Calculated properties

PET-OMat-S (machine-learned potential) predicts that TiHfN2 (P-6m2) has a lowest zone-centre optic mode frequency (negative when imaginary) of 202.6 1/cm. PBE+SOC predicts that δ-WN has an atomic volume of 10.3 A^3/atom. Experiment gives it a volume of 10.23 Å³/atom (diffraction). SevenNet-l3i5 (machine-learned potential) predicts that RbBiF4 (R-3m) (remark: without LO-TO splitting) has a highest-frequency Γ mode without LO–TO splitting of 418 1/cm. PET-OMAD-S (machine-learned potential) gives tetragonal Tl$_{2}$Cs$_{2}$BrCl$_{5}$ (I4mm, #107) (-2.4% strain applied along the [100] axis) an atomic volume of 34.3 A^3/atom. SCAN gives rhombohedral InAuO$_{2}$ (R-3m, #166) (uniaxial strain ∥ [11-20]: -3%, transverse dimensions constant) a density of electronic states g(E) within roughly 0.2 eV on either side of the Fermi level of 0.077 states/eV per atom. DFT (PBEsol) gives GaAlN2 (Cm) (+1% uniaxial strain along [010]) a CBM effective mass of 0.25 m0. PBE+D3(BJ) gives tetragonal AlAgO$_{2}$ (P4/mmm, #123) (at the lattice parameters of AgGaO$_{2}$) a Fermi-surface average of v$_{F}$ of 2.035 10⁵ m/s. LAK gives tetragonal SnO$_{2}$ (P4$_{2}$/mnm, #136) (at the lattice parameters of WO$_{2}$) a calculated band gap of 2.77 eV. Experimentally, SnO2 (P42/mnm) has a band gap of 3.5 eV (n-type electrode). HSE06 hybrid DFT gives orthorhombic AgCsO (Cmcm, #63) a calculated min. direct gap of 2.541 eV. HSE06 hybrid DFT predicts that InAlN2 (P3m1) (+3% uniaxial strain along [0001], other dimensions held) has a calculated band gap of 1.49 eV. Experimentally, Al0.5In0.5N (alloy, wurtzite, P63mc) has an optical gap of 2.56 eV (film, sputtered on sapphire, degenerate n-type 10^20-10^21 cm-3, Burstein-Moss shifted). HSEsol predicts that monoclinic Al$_{2}$GaInN$_{4}$ (Pm, #6) has a calculated band gap of 2.85 eV. DFT (PBEsol) predicts that Ag has a Poisson's ratio ν$_{H}$ in the Hill approximation of 0.363, a polycrystalline longitudinal elastic wave velocity v$_{l}$ of 3.948 km s⁻¹, a transverse acoustic velocity v$_{T}$ in polycrystalline form of 1.828 km s⁻¹ and a θ$_{D}$ from elastic constants of 240.0 K. Experiment gives it a Poisson's ratio of 0.37 (fcc, 298 K), a longitudinal speed of sound of 3640 m/s, or 3.64 km/s, a transverse speed of sound of 1640 m/s and a Debye temperature of 225 K (compiled low-temperature limit). rigid-ion Morse (force field) gives orthorhombic ordered Ge$_{0.25}$Si$_{0.75}$O$_{2}$ (Pmmm, #47) (+2.25% shear, axes [001] and [100]) a strain-induced change in total energy of 1.469 meV atom⁻¹ and a shear stress σ$_{s}$ of 2.440 GPa. DFT (PBE) predicts that trigonal ordered PbGe$_{0.5}$Sn$_{0.5}$ (P3m1, #156) has a density of 6.935 g/cm³, a mean distance to the closest neighbouring atom of 2.839 Å, a lattice parameter along the a axis of 4.613 Å and a mean Pb-site bond distance (CN = 4) of 2.975 Å. DFT-LDA predicts that skutterudite Fe$_{4}$CeP$_{12}$ has a density of 5.412 g/cm³, a mean distance to the closest neighbouring atom of 2.238 Å, a lattice parameter along the a axis of 7.670 Å and a mean Fe-site bond distance (CN = 6) of 2.195 Å. As measured, it has a = 7.792 Å (filled skutterudite, X-ray diffraction). DFT (PBE) gives tetragonal Ni$_{9}$PtFe$_{2}$ (P4/mmm, #123) an atomic volume of 11.5 A^3/atom.